First-principles data

According to PBE+D3, the phenacite-type germanium nitride(0001) surface (4.7 Å film) has a theoretical band gap of 0.37 eV.
At the vdW-DF-cx level, a neutral Ge-on-Hf antisite defect (Ge_Hf) in orthorhombic hafnium germanate (HfGeO4) (Cmmm) (24-atom cell) shows a theoretical widest gap near the Fermi level of 1.158 eV and a theoretical gap between filled and empty levels of 1.158 eV.
According to PBEsol, the (11-20) surface of MoP (P-6m2) (9.6 Å film) has a work function of 4.61 eV.
At the PBEsol level, a (100) film of ordered PtGe0.5Si0.5 (about 7 Å thick (on the ordered crystal's own axes), with Ti for the outermost Ge) shows a density of states within about 0.2 eV of the Fermi level of 0.417 states/eV per atom.
At the PBEsol level, the cubic tantalum carbide(001) surface (6.7 Å film) shows a mean distance to the nearest neighbour of 2.152 Å, a distance between the film's outermost nuclei of 4.620 Å and a shortest distance between two atoms of 2.073 Å.
At the PBE+D3(BJ) level, beta-vanadium(V) oxide (P21/m) shows a volume of 11.6 Å³/atom. As measured, V2O5 (Pmmn) has a volume of 12.80 Å³/atom (292 K, diffraction).
At the PBEsol level, the orthorhombic indium monosulfide(001) surface (Pnnm) (7.9 Å film) shows a theoretical smallest direct gap of 1.372 eV. In experiments on bulk InS (Pnnm), the smallest direct gap is 2.45 eV (single crystal, 290 K, electroreflectance).
At the PBEsol level, Sn substituting for Al (next to 8 Al, 3 Nb and 1 Ta) in TaNbAl6 (C2/m) (1 in 18) shows a density of states within about 0.4 eV of the Fermi level of 0.205 states/eV per atom.
At the PBEsol level, rhombohedral AgAl3 (R-3m) shows a density of states within about 0.2 eV of the Fermi level of 0.354 states/eV per atom.
At the PBEsol level, a (111) film of Au (about 12 Å thick, with Pt for the outermost Au) shows a mean distance to the nearest neighbour of 2.834 Å, a height between the outermost atoms of 9.234 Å and a distance from a replaced site to the nearest atom of the rest of the film of 2.822 Å.
According to LDA, monoclinic In2AlPAs2 (Cm) has a lattice constant a of 13.60 Å, a lattice constant b of 4.119 Å, a lattice constant c of 5.812 Å, a density of 4.928 g/cm³, a mean distance to the nearest neighbour of 2.438 Å and a β of the conventional cell of 115.1 °.
At the HSE06@PBE level, a (110) film of boron phosphide (BP) (about 8 Å thick, with As for the outermost P) shows an electron affinity of 4.39 eV.
At the MACE-MPA-0 (machine-learned potential) level, orthorhombic SnSi3CGe3 (Amm2) shows a formation energy of 0.21 eV/atom.
According to PBE, the R-niobium(V) oxide(110) surface (3.7 Å film) has a theoretical smallest direct gap of 2.453 eV. Measurements on bulk Nb2O5 (orthorhombic T-phase, Pbam) find a band gap of 3.42 eV (powder, UV-vis spectroscopy).
According to PBEsol, the (100) surface of SnSi2Ge3 (Pmn21) (4.0 Å film, hydrogen-capped) has a surface energy relative to the bulk and H2 molecules of 0.274 J/m².
At the PBEsol level, trigonal B2NP (P3m1) shows a theoretical smallest direct gap of 0.874 eV.
According to MACE-MPA-0 (machine-learned potential), a neutral O vacancy (V_O) (site 3 of 6) in trigonal MgCdZn4O6 (P3m1) (36-atom cell, from the pure elements) has a formation energy of 4.32 eV.
At the PET-MAD-S 1.6 (machine-learned potential) level, a (110) slab of rutile (titanium dioxide) (6.5 Å film) shows a surface energy of 0.52 J/m2. Experiment gives TiO2 (rutile, P42/mnm) a mean surface energy of 2.2 J/m² (calorimetry).
According to MACE-MPA-0 (machine-learned potential), C3Si5 (R3m) has a volume of 12.2 Å³/atom.
According to PBEsol, the tetragonal Mn2ZnAl(110) surface (P4/mmm) (5.8 Å film) has a mean distance to the nearest neighbour of 2.558 Å, a distance between the film's outermost nuclei of 4.040 Å and a shortest distance between two atoms of 2.533 Å.
At the PBE level, a neutral N vacancy (next to 6 W) in W3MoN4 (Cm) (24-atom cell, from the pure elements) shows a formation energy of -0.15 eV.
According to PBE, Te replacing Se (Te_Se) (site 1 of 2) in triclinic Na5H7Se4O18 (P-1) (1 in 4) has a lattice constant a of 6.120 Å, a lattice constant b of 7.517 Å, a lattice constant c of 10.14 Å, a mean distance from the doped site to its 4 nearest neighbours of 1.851 Å and a change in volume per atom of 2.217 %.
According to PBEsol, the (11-20) surface of TiCrCN (R3m) (4.4 Å film) (remark: not the ground state) has a surface energy of 2.89 J/m2.
At the PBEsol level, cubic ordered Sn0.375Si0.625 (P-43m) shows a formation energy of 0.13 eV/atom.